DFT results

When CuO (space group Cc) is calculated with r²SCAN+U, the shear modulus is 46 GPa and the Young's modulus is 125 GPa. In experiments on CuO (C2/c), the shear modulus is 47 GPa (polycrystal, measured elastic data extrapolated to full density) and the Young's modulus is 125 GPa (polycrystal, measured elastic data extrapolated to full density).